Computed values

Rh₃Co₄ in #166, (112̄0)-oriented surface, 5.2 Å film
functional: DFT-LDA
work function: 4.55 eV

Ba₃Au₂Ge₄, (001)-oriented slab, about 9 Å thick (on the ordered crystal's own axes), with La for the outermost Ba
functional: GGA-PBEsol
average nearest-neighbor distance: 2.768 angstrom
thickness t measured between outermost atomic centres: 6.344 angstrom
distance from a substituted site to the nearest host atom in the film: 3.165 angstrom

Mo₃P (trimolybdenum phosphide) in #5, As-for-P substitution (AsP), 1 in 8
functional: HSE
remark: doubtful: it includes the strain energy of another functional's geometry
energy of substitution: 1.36 eV

PtCu₃ in #139, Li-for-Cu substitution (LiCu) (site 2 of 2), 1 in 24
functional: r2SCAN+SOC
remark: doubtful: it includes the strain energy of another functional's geometry
energy of substitution: -0.50 eV

MnFe₂CoPt₂ in #99, (110)-oriented surface, 7.4 Å film
functional: MACE-MPA-0 (machine-learned potential)
surface energy σ: 2.02 J m-2

Zr₄AlAs in #124, (101)-oriented surface, 4.2 Å film
functional: HSE
calculated VBM–CBM gap: 0.00 eV

HfSHBr, atomically thin sheet
functional: HSE
calculated widest gap in the density of states around EF: 3.313 eV
calculated gap between the highest occupied and lowest unoccupied levels: 3.313 eV

FeBi₂HfO₆ in #14, (010)-oriented surface, 9.0 Å film
functional: PBEsol+DMFT
largest lasting magnetic moment of any d shell in the paramagnetic regime: 3.865 μB
maximum equal-time d-shell moment: 3.884 μB

CaIr4Si2 in P42/mnm, (001) surface, 7.6 Å film
functional: GGA-PBEsol
electronic DOS in a window of about ±0.2 eV centered on the Fermi energy: 0.829 states/eV per atom

Lu₃Sb₃TeO₁₂ in #1
functional: r2SCAN+rVV10
remark: doubtful: it includes the strain energy of another functional's geometry
formation energy: -2.41 eV atom⁻¹

MgCdZn₂O₄ in #119, (100)-oriented surface, 6.6 Å film
functional: HSEsol
calculated smallest direct gap: 2.889 eV

InS (indium monosulfide) in #166
functional: OFR2
me*: 0.18 m₀
experiment: InS (orthorhombic, Pnnm): electron mass = 0.4 m_e

LaLu2NbO7 in Cmcm
functional: SevenNet-0 (machine-learned potential)
volume: 13.4 Å3/atom

Zr₆N₂O in #58, (001)-oriented surface, 14.6 Å film
functional: MACE-MPA-0 (machine-learned potential)
surface energy σ: 1.98 J m-2

Ti₃Ir in #71, (010)-oriented surface, 6.6 Å film
functional: HSE
calculated VBM–CBM gap: 0.00 eV
experiment: bulk Ti3Ir (Pm-3n): band gap = 0 eV (a metal, no gap)

Be₃HgMgZnTe₆ in #8
functional: GGA-PBEsol
volume: 26.7 Å3/atom

Mg₂AuGa₂ in #12, Hg-for-Au substitution (HgAu), 1 in 6
functional: TM
remark: doubtful: it includes the strain energy of another functional's geometry
energy of substitution: 0.81 eV

NaSr3TaO6 in R-3c, neutral Na vacancy, 44-atom cell
functional: r²SCAN
cell spin magnetic moment: 1 μB
largest local magnetic moment (spin contribution): 0.137 μB

Mn₄GaAl₅ in #12
functional: HSE
electronic DOS in a window of about ±0.2 eV centered on the Fermi energy: 0.296 states/eV per atom
spin polarisation of the electronic states near the Fermi level: -18.15 %
largest local magnetic moment (spin contribution): 3.605 μB

TaW₃ in #71, (010)-oriented surface, 9.0 Å film
functional: r2SCAN+rVV10
remark: doubtful: it includes the strain energy of another functional's geometry
surface energy σ: 3.66 J m-2

W4Re3MoSn4 in Amm2
functional: r²SCAN
formation energy: 0.10 eV atom⁻¹

fcc nickel, substitutional W (WNi), 1 in 27
functional: MACE-MPA-0 (machine-learned potential)
energy of substitution: -0.27 eV

Sc₂HfIr₉ in #123
functional: GGA-PBEsol
electronic DOS in a window of about ±0.4 eV centered on the Fermi energy: 0.881 states/eV per atom

rock-salt MgSe in Fm-3m, Hf substituting for Mg, 1 in 16
functional: WC
remark: doubtful: the moment doesn't fit the electron count, so bands are partly filled on this k-mesh
cell spin magnetic moment: 1.728 μB
largest local magnetic moment (spin contribution): 0.989 μB